DFT results

Crystal, Symmetry, Case, measured, Method, Remark, Result
W2V3, Fmmm, on the lattice of Ta2V3, -, MACE-MPA-0 (machine-learned potential), without LO-TO splitting, highest-frequency Γ mode without LO–TO splitting 222 cm⁻¹
Heusler HfRh2Al, -, -, -, OFR2, -, E_f -1.01 eV atom⁻¹
ZnTiO3, Cmc21, -, "ZnTiO3 (R-3): formation enthalpy -309.1 kcal/mol, or -2.681 eV/atom (298 K)", r2SCAN+D3(BJ), -, E_f -2.62 eV atom⁻¹
RbAlPH, P63mc, -1.5% biaxial strain in the (0001) plane, -, r2SCAN, -, wavenumber of the lowest-lying optical phonon at the Brillouin zone centre (negative if imaginary) 63.60 cm⁻¹
orthorhombic Na3 Nb1 S2 Se2, Fmm2, -, -, r2SCAN+rVV10, -, electron effective mass 1.49 m_0
CSi9, R3m, -, -, HSEsol, -, calculated band gap E_g 0.00 eV
cubic Cu2 Zn1 Zr1, Fm-3m, -, a = 6.18 Å (diffraction), r2SCAN, -, D_calc 8.059 g cm⁻³; mean NN distance 2.668 Å; lattice parameter along the a axis 6.161 Å; avg. NN distance at the Zn site (8 neighbors) 2.668 Å
monoclinic O3 S3 Sc4, C2, with the lattice vectors of Ti4S3O3, -, HSE06, "doubtful: a control may not isolate what it is meant to, or may not be quite as described", calculated band gap E_g 2.87 eV
hexagonal Al2 La1 Zn3, P6/mmm, -, -, r2SCAN, -, E_f -0.30 eV atom⁻¹
tetragonal Bi2 Cd2 Cs1 Rb1, P4mm, with the lattice vectors of CsRbMg2Bi2, -, r2SCAN, -, wavenumber of the lowest-lying optical phonon at the Brillouin zone centre (negative if imaginary) 11.68 cm⁻¹
tetragonal C2 Si1 Ta2 V1, I4mm, -, -, PET-MAD-S 1.6 (machine-learned potential), -, average volume per atom 13.1 Å3/atom
TaCo2B4, Immm, -, -, LAK, -, density of electronic states g(E) within roughly 0.2 eV on either side of the Fermi level 0.250 states/eV per atom
tetragonal Ni3 W1 Zn2, P4/mmm, -, -, rev-vdW-DF2, -, average volume per atom 12.3 Å3/atom
CsHSe3, P21, -, -, PBE0, -, calculated band gap E_g 2.81 eV
CaSc2O4, Fd-3m, -, CaSc2O4 (Pnma): volume 12.20 Å³/atom (diffraction), r2SCAN, -, average volume per atom 13.3 Å3/atom
Zr3CuZn2, P4/mmm, -, -, MACE-MPA-0 (machine-learned potential), -, average volume per atom 18.2 Å3/atom
NaSnP, R3m, -, -, PBEsol+D3, -, E_f -0.30 eV atom⁻¹
C49 TiSi2, Cmcm, +3% uniaxial strain along [001], -, PBEsol, -, density of electronic states g(E) within roughly 0.2 eV on either side of the Fermi level 0.270 states/eV per atom; E_strained − E_unstrained 10.15 meV atom⁻¹; uniaxial tensile stress (negative in compression) 7.668 GPa
triclinic antimony(III) bromide, P-1, 4 GPa, -, evGW0@r2SCAN, -, calculated minimum direct band gap 3.013 eV
Sn2Ge3S2Te3, Cm, -, -, r2SCAN, -, calculated band gap E_g 0.60 eV
rhombohedral Au1 Cu2 Ni1, R3m, -, -, N12, -, E_f 0.09 eV atom⁻¹
tetragonal Hg1 Mg1 Sb4 Si2, I-4, -, -, PBEsol, -, D_calc 5.351 g cm⁻³; mean NN distance 2.638 Å; lattice parameter along the a axis 6.318 Å; unit-cell edge length c 11.95 Å; avg. NN distance at the Hg site (4 neighbors) 2.798 Å
monoclinic Cd2 Mg2 S1 Te3, Cm, 1.5 GPa, -, r2SCAN, -, longest center-to-vertex distance in the Mg coordination polyhedron 2.818 Å; volume change -3.242 %
orthorhombic Ag1 Nb1 Ru3 Ti1, Amm2, -, -, LDA, doubtful: it includes the strain energy of another functional's geometry, E_f -0.15 eV atom⁻¹